DFT results

| compound | space group | case | theory | remark | bulk modulus [GPa] | experiment |
|---|---|---|---|---|---|---|
| Co2NiAgAl4 | Pmm2 | on the lattice of Co2NiCuAl4 | MACE-MPA-0 (machine-learned potential) | - | 217 | - |
| LaMnAl6 | P4/mmm, No. 123 | - | r2SCAN meta-GGA | - | 78 | - |
| Mg2Al | C2/c, No. 15 | - | EAM (force field) | - | 46 | - |
| Li2MnCl4 | I-42m, No. 121 | - | DFT (PBEsol) | - | 12 | - |
| Cd4Hg3S6Se | R3m, No. 160 | - | Stillinger-Weber (force field) | - | 63 | - |
| Zr2Co3NiSi4 | C222, No. 21 | - | r2SCAN meta-GGA | - | 188 | - |
| IrRu | P-3m1, No. 164 | - | SevenNet-l3i5 (machine-learned potential) | - | 337 | - |
| BSe | P63/mmc, No. 194 | - | r2SCAN+rVV10 | - | 108 | - |
| Ni3Zn2Sn | P-3m1, No. 164 | - | PET-OMat-S (machine-learned potential) | - | 136 | - |
| ordered CaAlSi0.5Ge0.5O4F | C2, No. 5 | - | SevenNet-0+D3(BJ) (machine-learned potential) | - | 115 | - |
| FeMn4Ni4 | I4/mmm | - | PET-OMat-S (machine-learned potential) | not the ground state | 112 | - |
| CrBr2 | C2/m, No. 12 | - | r2SCAN+rVV10 | - | 20 | - |
| Ca4RhIn3 | Pmm2 | - | SevenNet-l3i5 (machine-learned potential) | - | 33 | - |
| HfMgTi2Sb2 | I4mm | on the lattice of HfMgTi2Bi2 | r2SCAN meta-GGA | - | 67 | - |
| ordered In0.5Ga0.5N | P3m1, No. 156 | - | PET-OMAD-S (machine-learned potential) | - | 149 | - |
| K2TlInSb2 | Cm, No. 8 | - | PET-MAD-S 1.6 (machine-learned potential) | - | 20 | - |
| Ba3Ag2Bi4 | C2/m, No. 12 | on the lattice of Ba3Ag2Sb4 | PET-MAD-S 1.6 (machine-learned potential) | doubtful: a control may not isolate what it is meant to, or may not be quite as described | 27 | - |
| In2BiTe | P4/mmm | - | DFT (PBEsol) | - | 50 | - |
| NpTe | Pm-3m | - | DFT (PBEsol) | - | 76 | NpTe (Fm-3m): bulk modulus = 62 GPa |
| Co4CdIn3 | P4/mmm, No. 123 | - | PET-OMat-S (machine-learned potential) | - | 119 | - |
| Mn3Ag2 | I4/mmm | - | PET-OMat-S (machine-learned potential) | - | 107 | - |
| CuNb | Pm-3m, No. 221 | - | DFT (PBEsol) | - | 185 | - |
| Fe10SnSi | C2/m | - | SevenNet-l3i5 (machine-learned potential) | - | 128 | - |
| MnFe3PdPt5 | Pmm2, No. 25 | on the lattice of MnFe3PdNi5 | MACE-MPA-0 (machine-learned potential) | - | 463 | - |